Simulation summary

Experiment gives Co (Fm-3m) a volume of 11.13 Å³/atom (291 K, diffraction). At the r2SCAN level, fcc Co shows a volume of 10.8 Å³/atom.

At the r2SCAN level, HfCu₂Se₃ in C2/m, monoclinic shows a volume of 20.9 Å³/atom.